Q: What does HSE06 give for Al$_4$NP$_2$Sb (Amm2, #38)?
A: The DOS within ~0.2 eV of E$_F$ is 0.076 states/eV per atom.

Q: What does PET-MAD-S 1.6 (machine-learned potential) give for Ta3NbRu4 (I4/mmm) (-1.6% uniaxial strain along [110])?
A: The total energy per atom referenced to zero strain is 2.854 meV/atom and the longitudinal stress in uniaxial tension (+) or compression (−) is -3.781 GPa.

Q: What does PBEsol give for sanmartinite (zinc tungstate)?
A: The mean atomic volume is 11.0 Å³/atom.
When it is measured, the volume is 11.03 Å³/atom (diffraction).

Q: What does MACE-MPA-0 (machine-learned potential) give for the Rh-Ni-Ga compound Rh$_3$NiGa$_2$ (P$\bar{3}$m1, #164) (-2% uniaxial strain parallel to [1$\bar{1}$00])?
A: The mean atomic volume is 13.5 Å³/atom.

Task: estimate the r2SCAN+rVV10 result for W4Nb3ReSn4 (Amm2).
Answer: mean atomic volume 19.2 Å³/atom

Task: estimate the PBEsol+DMFT result for the Fe-Co-Pd-Mn compound Fe$_3$CoPdMn (P3m1, #156) (at a pressure of 5 GPa).
Answer: long-time d-shell moment in the paramagnet (maximum over sites) 3.467 μB and max. instantaneous d moment 3.647 μB

Q: What does vdW-DF-cx give for Ta3Ni (Pm-3n) (remark: without LO-TO splitting)?
A: The highest optical phonon frequency at Γ is 273 cm⁻¹.

Task: estimate the HSE06 result for TaTiPtSe6 (#8) (external pressure of 2 GPa).
Answer: theoretical band-gap energy 0.00 eV

Task: estimate the LDA result for Re$_2$S$_5$SnTe (P3m1, #156) (remark: doubtful: it includes the strain energy of another functional's geometry).
Answer: ΔE$_f$ -0.23 eV per atom

Task: estimate the PBEsol result for the Fe-Pt-Pd-Ni compound Fe$_5$Pt$_2$PdNi$_2$ (P4/mmm, #123).
Answer: net spin moment 1.61 μB per atom

Task: estimate the r2SCAN result for As$_3$Ba$_2$Mn$_2$PRh$_2$ (C2, #5) (at a pressure of 1.5 GPa).
Answer: largest Rh–ligand distance in the first coordination shell 2.384 Å and ΔV/V -1.771 %

Q: What does vdW-DF-cx give for the Hf-Ag-Zn compound HfAgZn$_2$ (Fm$\bar{3}$m, #225)?
A: The DOS within ~0.2 eV of E$_F$ is 0.455 states/eV per atom, the avg. Fermi velocity v$_F$ is 5.300 10⁵ m/s, the shear modulus (VRH average) is 38.91 GPa, the polycrystalline Young's modulus (Hill) is 104.7 GPa, the elastic constant C$_{11}$ is 135.6 GPa and the elastic constant C$_{12}$ is 101.1 GPa.

Task: estimate the HSE06 result for NaCaLuH6 (P-6) (+1.6% biaxial strain in the (11-20) plane, other dimensions held).
Answer: theoretical band-gap energy 4.17 eV

Task: estimate the r2SCAN result for Ta3Rh5 (Cmmm) (+1.2% biaxial strain in the (010) plane).
Answer: largest Ta–ligand distance in the first coordination shell 3.027 Å and (010) out-of-plane strain -1.339 %

Task: estimate the r2SCAN result for the Lu-V compound LuV$_2$ (P6/mmm, #191) (constrained to the UV$_2$ lattice).
Answer: DOS within ~0.2 eV of E$_F$ 1.121 states/eV per atom and avg. Fermi velocity v$_F$ 2.731 10⁵ m/s

Q: What does HSE06 give for Au2InPd7Sn2 (Cm) (at 5 GPa)?
A: The theoretical band-gap energy is 0.00 eV.